DFT results

GGA-PBE predicts that HfO$_{2}$ (P4$_{2}$/nmc, No. 137) (uniaxially strained by +0.5% along [001]) has an average strain perpendicular to the loading direction of -0.047 %.
r²SCAN predicts that In$_{3}$GaSe$_{4}$ (I422, No. 97) (under an applied pressure of 0.5 GPa) has an a-axis length of 7.949 Å, a c of 6.772 Å, a theoretical density of 5.666 g cm⁻³ and a ⟨d$_{NN}$⟩ of 2.808 Å.
PET-OMAD-S (machine-learned potential) gives CdIn$_{2}$SnSb$_{4}$ (Cm, No. 8) a Voigt–Reuss–Hill shear modulus of 19.98 GPa, a polycrystalline Young's modulus (Hill) of 51.93 GPa, a Poisson's ratio (Hill) of 0.299, a v$_{L}$ (polycrystal) of 3.493 km/s, a v$_{t}$ (polycrystal) of 1.869 km/s and a Debye temperature derived from elastic moduli of 191.1 K.
AM05 gives half-Heusler MgPtSb a formation energy from the elements of -0.68 eV per atom.
SevenNet-l3i5 (machine-learned potential) gives Mg$_{2}$CdZnO$_{4}$ (R3m, No. 160) a formation energy from the elements of -1.90 eV per atom.
SevenNet-l3i5+D3(BJ) (machine-learned potential) predicts that langasite-type Sr$_{3}$Al$_{3}$Si$_{2}$TaO$_{14}$ (remark: without LO-TO splitting) has a maximum zone-center phonon frequency (no LO-TO splitting) of 968 1/cm.
PET-OMat-S (machine-learned potential) gives NiAg3 (Pm-3m) (on the lattice of PtAg3) a Voigt–Reuss–Hill shear modulus of 22.96 GPa, a polycrystalline Young's modulus (Hill) of 62.41 GPa, an elastic stiffness c11 of 88.67 GPa, an elastic stiffness c12 of 66.23 GPa, an elastic stiffness c44 of 36.94 GPa and a Poisson's ratio (Hill) of 0.359.
PET-OMat-S (machine-learned potential) predicts that a sheet of WSeTe (remark: without LO-TO splitting) has a maximum zone-center phonon frequency (no LO-TO splitting) of 276 1/cm.
GGA-PBE predicts that La8N4S3Se3 (Pm) has a theoretical energy gap of 1.00 eV.
GGA-PBE gives CrFeO$_{3}$ (R-3, No. 148) (uniaxially strained by +2.4% along [0001]) an a-axis length of 4.997 Å, a c of 14.05 Å, a theoretical density of 5.110 g cm⁻³, a ⟨d$_{NN}$⟩ of 1.943 Å, a minimum distance from O to its nearest neighbors of 1.940 Å and a longest center-to-vertex distance in the O coordination polyhedron of 2.264 Å. When unstrained CrFeO3 (R-3c) is measured, the density is 5 g/cm³.
GGA-PBEsol predicts that Nb4InC3 (P63/mmc) (+0.8% uniaxial strain along [0001]) has an a-axis length of 3.134 Å, a c of 24.94 Å, a theoretical density of 8.176 g cm⁻³, a ⟨d$_{NN}$⟩ of 2.293 Å, a minimum distance from C to its nearest neighbors of 2.150 Å and a longest center-to-vertex distance in the C coordination polyhedron of 2.246 Å.
r²SCAN0 gives In$_{2}$GaAlAs$_{4}$ (Pmm2, No. 25) (at the lattice parameters of In$_{2}$GaAlSb$_{4}$) (remark: doubtful: the run may have ended in a false, metastable or unconverged electronic or spin state) a theoretical energy gap of 0.72 eV.
GGA-PBE gives Pt$_{2}$GaBi (Pmmn, No. 59) (-3% (001) biaxial strain) a mean density of states in a window of roughly ±0.2 eV centred on E$_{F}$ of 0.392 states/eV per atom.
rev-vdW-DF2 gives MoSnTe4 (P-6m2) a formation energy from the elements of -0.07 eV per atom.
r²SCAN gives Zr$_{2}$W$_{2}$C$_{3}$ (R3m, No. 160) (+1% (0001) biaxial strain) a volume per atom of 12.8 Å³/atom.
GGA-PBEsol gives GaAs a Voigt–Reuss–Hill shear modulus of 43.24 GPa, a polycrystalline Young's modulus (Hill) of 107.5 GPa, an elastic stiffness c11 of 109.7 GPa, an elastic stiffness c12 of 49.53 GPa and an elastic stiffness c44 of 55.16 GPa. Measurements on GaAs (F-43m) find a shear modulus of 46.6 GPa, a Young's modulus of 118 GPa, a C11 of 118 GPa (293 K), a C12 of 54 GPa and a C44 of 59.5 GPa (298 K).
rev-vdW-DF2 gives ZrNbMo$_{2}$N$_{4}$ (P2/m, No. 10) a mean density of states in a window of roughly ±0.2 eV centred on E$_{F}$ of 0.318 states/eV per atom.
PET-OMat-S (machine-learned potential) predicts that EuGe2 (P6/mmm) (+1% biaxial strain in the (0001) plane) has a strain-induced change in total energy of 1.777 meV per atom and a mean in-plane stress (negative in compression) of 1.092 GPa.
GGA-PBEsol gives FeCoPtNi (Pmmm) (-0.8% uniaxial strain along [001]) a longest center-to-vertex distance in the Co coordination polyhedron of 2.570 Å.
r²SCAN predicts that Hf4ZrN5 (I4/mmm) has a mean density of states in a window of roughly ±0.2 eV centred on E$_{F}$ of 0.297 states/eV per atom.
SevenNet-l3i5 (machine-learned potential) gives LaB12Si (P4/mmm) a volume per atom of 10.3 Å³/atom.
GGA-PBEsol predicts that Ag$_{4}$PdNiSn$_{2}$ (Pm, No. 6) has a volume per atom of 16.6 Å³/atom.
MACE-MPA-0 (machine-learned potential) gives WVN$_{2}$ (P3m1, No. 156) an elastic stiffness c44 of 15.76 GPa.
PET-OMat-S (machine-learned potential) gives Ni3S2 (R32) a volume per atom of 13.4 Å³/atom. In the lab, Ni3S2 (R32) shows a volume of 13.60 Å³/atom (diffraction).